First-principles data

Ga2Na (I4/mmm); DFT (PBEsol); volume per atom: 19.5 Å3/atom
ordered Sn0.5Ge0.5S (Pmn21); rVV10; volume per atom: 24.1 Å3/atom
Pb2SeTe (R-3m); DFT (PBEsol); volume per atom: 30.8 Å3/atom
Br6Cs2Se (Fm-3m); MACE-MPA-0+D3(BJ) (machine-learned potential); volume per atom: 35.0 Å3/atom
GdNiBi (F-43m); DFT (PBEsol); volume per atom: 22.1 Å3/atom
Ti (P6/mmm), at 8 GPa; MEAM (force field); volume per atom: 16.6 Å3/atom [expt.: Ti (P63/mmc) at ambient pressure: volume 17.64 Å³/atom (diffraction)]
AsAuBiN (R3m), at p = 3 GPa; DFT-LDA; volume per atom: 20.5 Å3/atom
Hf2NS (P4/mmm); DFT (PBEsol); volume per atom: 14.0 Å3/atom
AuNa4Pb4Pd3 (C222); SevenNet-0 (machine-learned potential); volume per atom: 23.7 Å3/atom
Ag3Sn (P-6m2), at p = 5 GPa; PBE+D3; volume per atom: 18.3 Å3/atom [expt.: Ag3Sn (Pmmn) at ambient pressure: volume 18.49 Å³/atom (diffraction)]
O3TaTl (Pbcm); SevenNet-l3i5 (machine-learned potential); volume per atom: 19.5 Å3/atom
Ni4Ti3 (R-3); DFT (PBE); volume per atom: 13.2 Å3/atom [expt.: volume 13.23 Å³/atom (diffraction)]
AgF4Fe (Cmmm); MACE-MPA-0 (machine-learned potential); volume per atom: 15.4 Å3/atom
FeAlTiO5 (Cmc21); PBE+U; volume per atom: 11.1 Å3/atom
Cd2Sb2Sr (P-3m1), (10-10) in-plane biaxial strain of +1.5%; DFT (PBE); volume per atom: 32.1 Å3/atom [expt.: unstrained Cd2Sb2Sr (P-3m1): volume 30.04 Å³/atom (diffraction)]
ordered Sc0.5Al0.5N (C2/m), (001) in-plane biaxial strain of +3%; DFT-LDA; volume per atom: 10.0 Å3/atom
SbInS2Te (Imm2); DFT (PBE); volume per atom: 34.5 Å3/atom
CdO6Sc2Sn (P-6m2), at p = 3 GPa; r2SCAN+D3(BJ)-ATM; volume per atom: 12.8 Å3/atom
AlF6LiZn (P-31c); SevenNet-0 (machine-learned potential); volume per atom: 10.5 Å3/atom
NiSi8Ti3 (Pm-3m); SCAN; volume per atom: 16.4 Å3/atom
Ge3Sn (P-4m2); GFN1-xTB (tight binding); volume per atom: 26.1 Å3/atom
La2FeCoSi2 (P-4m2); DFT (PBEsol); volume per atom: 19.1 Å3/atom
ordered Hf0.5Zr0.5S2 (Pmmn); SevenNet-l3i5+D3(BJ) (machine-learned potential); volume per atom: 20.3 Å3/atom
AlGa3P2Sb2 (Amm2); DFT (PBEsol); volume per atom: 24.6 Å3/atom
In (R-3m); PBE+D3(BJ); volume per atom: 26.3 Å3/atom [expt.: In (I4/mmm): volume 25.49 Å³/atom (diffraction)]
AlAs4Ga2In (P-4m2), -3.6% strain applied along the [100] axis; GFN1-xTB (tight binding); volume per atom: 23.5 Å3/atom
paraelectric LiNbO3, (0001) in-plane biaxial strain of +3%; WC; volume per atom: 11.1 Å3/atom [expt.: unstrained LiNbO3 (R-3c): volume 10.29 Å³/atom (diffraction)]
Si2GeSn (R3m); PET-OMat-S (machine-learned potential); volume per atom: 24.7 Å3/atom
ordered Sc0.25Al0.75N (Cm); MACE-MPA-0 (machine-learned potential); volume per atom: 11.6 Å3/atom
Ag2AsLi2Sb3Sn2 (Fmm2), (100) in-plane biaxial strain of -2.4%; DFT (PBE); volume per atom: 26.5 Å3/atom
MnMoGe2 (P21); DFT (PBE); volume per atom: 14.9 Å3/atom
BiCl6Li (R-3), +2% strain applied along the [0001] axis; DFT (PBE); volume per atom: 27.1 Å3/atom